Hg₂ZnSTe₂ [P3m1], lithium substitutional on mercury (Li_Hg) (next to 4 Te), 1-in-8 replacement
functional: hybrid DFT (HSE06)
theoretical width of the largest electronic gap close to E_F: 0.235 eV
theoretical HOMO-LUMO gap: 0.000 eV

Mg₂Cd₃Se₂Te₃ [Imm2]
functional: MS1
theoretical width of the largest electronic gap close to E_F: 1.435 eV
theoretical HOMO-LUMO gap: 1.435 eV

α-copper(I) gallium oxide, sulfur substitutional on oxygen (S_O), S doping level: 5.56%
functional: DSH
theoretical width of the largest electronic gap close to E_F: 3.057 eV
theoretical HOMO-LUMO gap: 3.057 eV
observed: undoped CuGaO2 (R-3m): band gap 2.55 eV (powder, optical absorption)

CdI2-type hafnium(IV) selenide
functional: B3PW91
theoretical width of the largest electronic gap close to E_F: 1.536 eV
theoretical HOMO-LUMO gap: 1.536 eV
observed: band gap 1.13 eV (n-type)